{"formula": "alpha-MoB₂", "xc": "PBEsol", "average volume per atom [Å³/atom]": 8.6, "lab value": "volume 8.14 Å³/atom (diffraction)"}